According to r2SCAN+SOC, Mo3CrN4 (P-6m2) (+1.6% biaxial strain in the (0001) plane, other dimensions held) has a density of states within about 0.2 eV of the Fermi level of 0.535 states/eV per atom, an energy relative to the unstrained cell of 12.06 meV/atom and a mean in-plane stress, positive in tension of 12.15 GPa.
At the r²SCAN level, LiZnSb (P4/nmm) (+1% biaxial strain in the (100) plane) (remark: doubtful) shows a density of states within about 0.2 eV of the Fermi level of 0.045 states/eV per atom.
At the LDA level, trigonal Ag₂InSn (P3m1) (under biaxial strain of +2% in the (0001) plane) (remark: doubtful) shows a density of states within about 0.2 eV of the Fermi level of 0.344 states/eV per atom.
At the GGA-PBEsol level, trigonal Rb₂ZnCoCl₆ (P3̄m1) shows a density of states within about 0.2 eV of the Fermi level of 0.688 states/eV per atom, a spin polarisation near the Fermi level of -99.96 % and a largest spin moment on one atom of 2.439 μB.
According to AM05, hexagonal RuIr (P6̄m2) has a density of states within about 0.2 eV of the Fermi level of 0.954 states/eV per atom and a mean Fermi velocity of 5.129 10⁵ m/s.
At the LAK level, rhombohedral LaAgO₃ (R3̄c) (initial structure: R3c) (remark: doubtful) shows a density of states within about 0.2 eV of the Fermi level of 0.173 states/eV per atom.
According to GGA-PBEsol, hexagonal TaMo₃As₄ (P6̄m2) (ε_[0001] = +2%, uniaxial) has a density of states within about 0.2 eV of the Fermi level of 0.385 states/eV per atom, an energy relative to the unstrained cell of 5.482 meV/atom and a uniaxial stress, positive in tension of 5.305 GPa.
According to GGA-PBEsol, tetragonal BaFe₂PAs (I4mm) (under biaxial strain of -1.5% in the (110) plane) has a density of states within about 0.2 eV of the Fermi level of 0.552 states/eV per atom, an energy relative to the unstrained cell of 5.115 meV/atom and a mean in-plane stress, positive in tension of -3.080 GPa.
According to PW91, tetragonal PtCo₂Al₆ (P4/mmm) has a density of states within about 0.2 eV of the Fermi level of 0.510 states/eV per atom.
At the GGA-PBEsol level, monoclinic AlCu (C2/m) shows a density of states within about 0.2 eV of the Fermi level of 0.307 states/eV per atom and a mean Fermi velocity of 9.636 10⁵ m/s.
According to AM05, SrGaAl2As (P3m1) has a density of states within about 0.2 eV of the Fermi level of 0.254 states/eV per atom.
According to WC, cubic BaLaFe₂O₆ (Fm3̄m) has a density of states within about 0.2 eV of the Fermi level of 0.315 states/eV per atom, a spin polarisation near the Fermi level of -41.58 % and a largest spin moment on one atom of 2.891 μB.
At the vdW-DF-cx level, trigonal SnPtSe₄ (P3̄m1) (under biaxial strain of +0.75% in the (0001) plane) shows a density of states within about 0.2 eV of the Fermi level of 0.155 states/eV per atom, an energy relative to the unstrained cell of 1.174 meV/atom and a mean in-plane stress, positive in tension of 0.905 GPa.
At the PBE+D3(BJ) level, 1T-titanium ditelluride (at p = 2 GPa) shows a density of states within about 0.2 eV of the Fermi level of 0.468 states/eV per atom, a mean Fermi velocity of 4.818 10⁵ m/s, a Drude plasma energy (mean over directions) of 3.690 eV, a Drude plasma energy (in the basal plane) of 4.183 eV, a Drude plasma energy (along c) of 2.419 eV and a resistivity times mean free path, ρλ (mean over directions) of 18.93 10⁻¹⁶ Ω m².
According to revPBE, a sheet of WSn2S6 (remark: doubtful) has a density of states within about 0.2 eV of the Fermi level of 0.414 states/eV per atom.
At the LDA level, PtSeTe (P3m1) shows a density of states within about 0.2 eV of the Fermi level of 0.346 states/eV per atom and a mean Fermi velocity of 5.478 10⁵ m/s.
According to GGA-PBE, α-titanium has a density of states within about 0.2 eV of the Fermi level of 1.091 states/eV per atom, a shear modulus (Hill average) of 45.33 GPa, a Young's modulus (Hill average) of 119.8 GPa, an elastic constant C11 of 171.3 GPa, an elastic constant C12 of 84.78 GPa and an elastic constant C13 of 75.48 GPa. Measurements on it find a shear modulus of 43 GPa (approximate), a Young's modulus of 110 GPa (hcp), a C11 of 162.4 GPa (hcp, single crystal, 298 K), a C12 of 92 GPa (hcp alpha, single crystal, ultrasonic) and a C13 of 66 GPa (α (hcp), single crystal, 298 K).
At the GGA-PBE level, tetragonal Cd₅S₂Se₂Te (I4mm) shows a density of states within about 0.2 eV of the Fermi level of 0.128 states/eV per atom.
At the r²SCAN level, hcp Zn (P63/mmc) shows a density of states within about 0.2 eV of the Fermi level of 0.173 states/eV per atom and a mean Fermi velocity of 15.16 10⁵ m/s.
At the revTPSS level, orthorhombic PdAuSb₈ (C222) (remark: doubtful) shows a density of states within about 0.2 eV of the Fermi level of 0.532 states/eV per atom.
According to GGA-PBEsol, cubic yttrium hexaboride (Pm3̄m) has a density of states within about 0.2 eV of the Fermi level of 0.121 states/eV per atom, a Young's modulus (Hill average) of 209.7 GPa, an elastic constant C11 of 471.2 GPa and an elastic constant C12 of 30.70 GPa. In experiments on it, the Young's modulus is 383 GPa.
According to r²SCAN, a freestanding sheet of TaWMo₂Se₈ has a density of states within about 0.2 eV of the Fermi level of 0.433 states/eV per atom.
At the AM05 level, bcc gold shows a density of states within about 0.2 eV of the Fermi level of 0.281 states/eV per atom and a mean Fermi velocity of 14.02 10⁵ m/s.
According to GGA-PBEsol, AgInTe2 (R3m) has a density of states within about 0.2 eV of the Fermi level of 0.204 states/eV per atom and a mean Fermi velocity of 3.317 10⁵ m/s.
According to LAK, tetragonal TaNbRu₆ (P4/mmm) has a density of states within about 0.2 eV of the Fermi level of 1.011 states/eV per atom.
At the vdW-DF-cx level, trigonal Ag₂AuSn (P3m1) (under biaxial strain of +1.5% in the (0001) plane) shows a density of states within about 0.2 eV of the Fermi level of 0.312 states/eV per atom, a mean Fermi velocity of 10.87 10⁵ m/s, an energy relative to the unstrained cell of 2.993 meV/atom and a mean in-plane stress, positive in tension of 1.562 GPa.
According to GGA-PBE, hexagonal RbGaTe₂ (P6₃/mmc) (remark: doubtful) has a density of states within about 0.2 eV of the Fermi level of 0.189 states/eV per atom.
According to GGA-PBEsol, cubic Rb₂AgMnF₆ (Fm3̄m) has a density of states within about 0.2 eV of the Fermi level of 0.214 states/eV per atom, a spin polarisation near the Fermi level of 100 % and a largest spin moment on one atom of 3.334 μB.
According to LDA, tetragonal MnCo₇ (P4/mmm) (under biaxial strain of +3% in the (001) plane) has a density of states within about 0.2 eV of the Fermi level of 1.515 states/eV per atom, a spin polarisation near the Fermi level of -54.74 % and a largest spin moment on one atom of 2.432 μB.
At the LDA level, rhombohedral Zr₂CO (R3̄m) (at p = 7.5 GPa) shows a density of states within about 0.2 eV of the Fermi level of 0.277 states/eV per atom and a mean Fermi velocity of 7.421 10⁵ m/s.
According to LDA, cubic TaCo₂ (Fd3̄m) has a density of states within about 0.2 eV of the Fermi level of 1.486 states/eV per atom, a spin polarisation near the Fermi level of -3.15 % and a largest spin moment on one atom of 0.084 μB.
According to r²SCAN, hexagonal Ni2In (P63/mmc) (at 2 GPa) (remark: doubtful) has a density of states within about 0.2 eV of the Fermi level of 0.607 states/eV per atom.